Cu3Au-type La3In: calculated and measured properties

Superconducting temperature. Calculations give 10.8 K with isotropic Eliashberg theory in PBEsol and 11 K with anisotropic Eliashberg theory in PBEsol. Measurements give 10.4 K (maximum reported value) and 10 K.

Lattice constant a. Calculations give 5.076 Å with r²SCAN and 5.077 Å with PBE. Measurements give 5.079 Å (cubic Cu3Au type, powder X-ray diffraction) and 5.075 Å (ordered Cu3Au type).

Band gap. Calculations give 0.00 eV with PBE+rVV10L, 0.00 eV with PBE, 0.00 eV with LDA, 0.00 eV with r2SCAN+rVV10, 0.00 eV with r2SCAN+SOC, 0.00 eV with r2SCAN+D3(BJ), 0.00 eV with RPBE, 0.00 eV with PBEsol, 0.00 eV with r²SCAN and 0.00 eV with rVV10. In the lab it is 0 eV (a metal, no gap).

Volume. Calculations give 32.02 Å³/atom with PBE+rVV10L, 32.79 Å³/atom with r²SCAN, 30.64 Å³/atom with PBEsol, 30.53 Å³/atom with LDA, 32.72 Å³/atom with PBE, 33.44 Å³/atom with rVV10, 32.65 Å³/atom with PET-OMat-S (machine-learned potential), 32.68 Å³/atom with r2SCAN+SOC, 34.07 Å³/atom with RPBE, 32.67 Å³/atom with SevenNet-0 (machine-learned potential), 31.92 Å³/atom with r2SCAN+D3(BJ), 31.99 Å³/atom with r2SCAN+rVV10 and 32.69 Å³/atom with MACE-MPA-0 (machine-learned potential). In the lab it is 32.88 Å³/atom (diffraction).

Electron-phonon coupling. Calculations give 1.9 with linear response in PBEsol. Experiment gives 1.13 (single crystal, by McMillan's formula, McMillan equation).